{"formula": "MoCu2Se4", "sg": "P-42m", "xc": "r²SCAN+rVV10", "cell volume per atom [Å^3/atom]": 23.7}
{"formula": "Li2S", "sg": "P4/nmm", "xc": "HSE06 hybrid DFT", "cell volume per atom [Å^3/atom]": 14.5, "experiment": "Li2S (Fm-3m): volume 15.62 Å³/atom (diffraction)"}
{"formula": "Mo2LiO4", "sg": "P2/m", "xc": "r²SCAN+U", "cell volume per atom [Å^3/atom]": 12.0}
{"formula": "Al3Zr2C4", "sg": "P-6m2", "xc": "r2SCAN meta-GGA", "cell volume per atom [Å^3/atom]": 12.2}
{"formula": "Os2Ta4Ge3", "sg": "Amm2", "xc": "r2SCAN meta-GGA", "cell volume per atom [Å^3/atom]": 15.9}
{"formula": "SnPtIrLaGe", "sg": "P4/nmm", "xc": "DFT (PBE)", "cell volume per atom [Å^3/atom]": 20.8}
{"formula": "CrV2BC2", "sg": "Cmcm", "xc": "r2SCAN meta-GGA", "cell volume per atom [Å^3/atom]": 9.0}
{"formula": "La2Li2Si3", "sg": "Cmcm", "xc": "r2SCAN meta-GGA", "cell volume per atom [Å^3/atom]": 21.1}
{"formula": "OsTh2Te", "sg": "R-3m", "xc": "DFT (PBE)", "cell volume per atom [Å^3/atom]": 29.3}
{"formula": "RuMnAgBr6", "sg": "P312", "xc": "r²SCAN+U+rVV10", "cell volume per atom [Å^3/atom]": 26.7}
{"formula": "K2PtBr4", "sg": "P4/mmm", "xc": "DFT (PBE)", "cell volume per atom [Å^3/atom]": 36.0}
{"formula": "Ru2Sb", "sg": "Fm-3m", "xc": "r²SCAN+rVV10", "cell volume per atom [Å^3/atom]": 18.1}
{"formula": "Bi2YLiK2", "sg": "Ibam", "xc": "r²SCAN+rVV10", "cell volume per atom [Å^3/atom]": 36.1}
{"formula": "Ni3TaMg2", "sg": "P-3m1", "xc": "r2SCAN meta-GGA", "cell volume per atom [Å^3/atom]": 13.8}
{"formula": "RuCdPb2O6", "sg": "C2/m", "xc": "r2SCAN meta-GGA", "cell volume per atom [Å^3/atom]": 13.5}
{"formula": "NiBaAs", "sg": "P63/mmc", "xc": "DFT (PBEsol)", "cell volume per atom [Å^3/atom]": 23.0}